Calculated properties

| formula | symmetry | system | functional | result | measured |
|---|---|---|---|---|---|
| Nb2O5 | P2/m | - | PBEsol | ρ_calc 4.599 g/cm³; average distance from each atom to its closest neighbor 1.919 Å; lattice parameter a 3.830 Å; b 3.847 Å; cell length c 6.751 Å; β (conventional cell) 105.2 deg | density = 4.55 g/cm³ (H-Nb2O5), a = 21.08, b = 3.83, c = 19.33 Å (298 K, powder X-ray diffraction, on the paper's own axes) |
| Sb5AsSe3Te3 | P3m1 | - | PBE+D3(BJ) | ρ_calc 6.473 g/cm³; average distance from each atom to its closest neighbor 2.890 Å; lattice parameter a 4.134 Å; cell length c 22.59 Å; average Sb-site bond length (first coordination sphere) 2.983 Å | - |
| antifluorite Mg2Pb | - | (001) plane strained biaxially by +0.75% | PBE | ρ_calc 5.094 g/cm³; average distance from each atom to its closest neighbor 3.003 Å; shortest Pb–X distance (X in the first shell) 3.003 Å; longest Pb–neighbour distance in the first coordination sphere 3.003 Å; out-of-plane strain ε⊥ for the (001) orientation -0.601 % | unstrained Mg2Pb (antifluorite, Fm-3m): density = 5.1 g/cm³ |
| ZrSSe | P63mc | - | PBE+D3(BJ) | ρ_calc 4.878 g/cm³; average distance from each atom to its closest neighbor 2.614 Å; lattice parameter a 3.604 Å; cell length c 12.24 Å; mean bond length between the Zr site and its 6 nearest neighbours 2.640 Å | - |